compound  space group  theory  remark  volume [Å³/atom]  experimental value
GeTe  Pnma  PET-OMat-S (machine-learned potential)  -  28.3  GeTe (Fm-3m): volume = 27.27 Å³/atom (diffraction)
spinel In2MgO4  -  r2SCAN meta-GGA  -  12.8  -
Al2GaLi3O6  C2/m  MACE-MPA-0 (machine-learned potential)  -  8.1  -
GaLi2PTe  P4/mmm  DFT (PBE)  -  20.5  -
In2Ga3AlAsP5  Cm  GFN1-xTB (tight binding)  -  23.3  -
Ge2NiPt  Pmn2_1  SevenNet-l3i5 (machine-learned potential)  -  15.2  -
Al2As5Ga4P  P1  PBEsol+D3  -  22.2  -
Hf2NbO8W  P1  DFT (PBE)  -  11.2  -
Nb2O15Sr5Ta2  P-3m1  SevenNet-l3i5+D3(BJ) (machine-learned potential)  -  13.5  -
BaCuO6SrW  I-4  vdW-DF-cx  doubtful: it relaxed to a cell whose proportions differ from the given one's by over 8%  12.9  -
BrPZn2  R3m  PBE+D3(BJ)  -  23.3  -
ScInN2  P4/mmm  MS2  -  12.1  -
ordered In0.5Ga0.25Al0.25P0.75Sb0.25  Pmm2  DFT (PBEsol)  -  24.7  -
InGa2PSbAs  P1  PET-OMAD-S (machine-learned potential)  -  25.3  -
high tridymite (O2Si)  -  DFT (PBE)  -  17.3  volume = 15.23 Å³/atom (diffraction)
MgZn2S2Se  F222  PET-OMat-S (machine-learned potential)  -  22.3  -